Calculated properties

Formula & Space group & Case & expt. & Functional & Remark & Result \\
\hline
triclinic V4MgO10 & P-1 & Mo dopant on a vanadium site (4-fold site), substituted fraction x = 1/8 & - & HSE06 hybrid DFT & - & net magnetic moment of the simulation cell (spin only) 5 μ_B; max. atomic spin moment m_s 1.733 μ_B \\
orthorhombic Sn2InBr5 & Fmmm & Zn dopant on an In site, substituted fraction x = 1/4 & - & r²SCAN0 & doubtful & net magnetic moment of the simulation cell (spin only) 1 μ_B \\
monoclinic Al6NiCo5 & P2/m & (100) facet, 6.0-Å-thick slab & - & r2SCAN meta-GGA & - & D(E) averaged from about 0.2 eV below to about 0.2 eV above E_F 0.596 states/eV per atom \\
orthorhombic Zn6Cu5Pt & Immm & - & - & DFT (PBEsol) & - & formation energy -0.18 eV/atom \\
Al3NP2 & P3m1 & neutral Al vacancy (site 6 of 6), 48-atom cell & - & DFT (PBEsol) & doubtful: the moment doesn't fit the electron count, so bands are partly filled on this k-mesh & computed max. energy gap near E_F 0.475 eV; computed E_gap (HOMO-LUMO) 0.000 eV \\
tetragonal CuAuPtTi & I-4m2 & - & - & WC & doubtful: it includes the strain energy of another functional's geometry & formation energy -0.50 eV/atom \\
monoclinic Zn3Hg2Se2STe2 & Cm & - & - & r2SCAN meta-GGA & - & mean atomic volume 26.8 A^3/atom \\
trigonal AlGaInAs3 & P3m1 & (11-20) facet, 10.3-Å-thick slab & - & PBEsol+D3(BJ) & - & valence band maximum below the vacuum level 4.99 eV \\
trigonal In3NiRh2 & P-3m1 & (10-10) facet, 11.6-Å-thick slab & - & DFT (PBEsol) & - & D(E) averaged from about 0.2 eV below to about 0.2 eV above E_F 0.556 states/eV per atom \\
Pb4SSe2Te & P4/mmm & (110) surface, 9.2 Å film & - & HSE06 hybrid DFT & - & electron affinity (EA) 3.59 eV \\
cubic GaIrFeTi & F-43m & (110) facet, 6.3-Å-thick slab & - & r2SCAN meta-GGA & doubtful & D(E) averaged from about 0.2 eV below to about 0.2 eV above E_F 0.683 states/eV per atom; spin polarization ratio near the Fermi energy -43.72 %; max. atomic spin moment m_s 2.713 μ_B \\
orthorhombic MnZn2PN4 & Fmm2 & Si dopant on a P site, substituted fraction x = 1/4 & - & HSE06 hybrid DFT & - & computed max. energy gap near E_F 0.983 eV; computed E_gap (HOMO-LUMO) 0.000 eV \\
cubic Co4MnY & F-43m & neutral Co vacancy, 24-site supercell, all Δμ = 0 relative to the elemental phases & - & DFT (PBEsol) & - & ΔE_f 1.57 eV \\
beta-beryllium nitride & - & (10-10) facet, 7.4-Å-thick slab & Be3N2 (Ia-3): band gap = 3.8 eV (film, ellipsometry) & N12-SX & - & computed bandgap energy 3.96 eV \\
Zr8Zn4InGa3 & Immm & - & - & r2SCAN meta-GGA & - & D(E) averaged from about 0.4 eV below to about 0.4 eV above E_F 0.650 states/eV per atom \\
Ni2Cu4SnSb7 & Pm & - & - & r2SCAN meta-GGA & doubtful: it includes the strain energy of another functional's geometry & excess enthalpy over a mechanical mixture of R-3m NiCu2Sn4 and R-3m NiCu2Sb4 50.00 meV per atom \\
monoclinic BiTl5Se4 & C2/m & - & - & DFT (PBEsol) & - & incompressibility 23 GPa \\
rhombohedral Au3BaSi & R3m & - & - & HSE03 & - & D(E) averaged from about 0.2 eV below to about 0.2 eV above E_F 0.281 states/eV per atom \\
wolframite-type ScTaO4 & P2/c & Li substituting for Sc, 1 in 4 & - & DFT (PBEsol) & doubtful: the run may have ended in a false, metastable or unconverged electronic or spin state & net magnetic moment of the simulation cell (spin only) 2 μ_B \\
LiLa2O3H & Immm & - & - & HSE06 hybrid DFT & - & computed bandgap energy 3.15 eV \\
InNH5OF4 & P-1 & - & - & GW (G0W0@r²SCAN) & - & computed max. energy gap near E_F 8.655 eV; computed E_gap (HOMO-LUMO) 8.655 eV \\
tetragonal AlGa3In4Se8 & P-42m & neutral Al-on-In antisite, supercell size: 32 atoms & - & HSE06 hybrid DFT & - & D(E) averaged from about 0.4 eV below to about 0.4 eV above E_F 0.094 states/eV per atom \\
rhombohedral Ti6NO & R-3 & - & - & DFT-LDA & - & D(E) averaged from about 0.4 eV below to about 0.4 eV above E_F 0.764 states/eV per atom \\
monoclinic GdH2O2Cl & P21/m & La dopant on a Gd site, substituted fraction x = 1/4 & - & PET-OMat-S (machine-learned potential) & - & energy of substitution -0.22 eV \\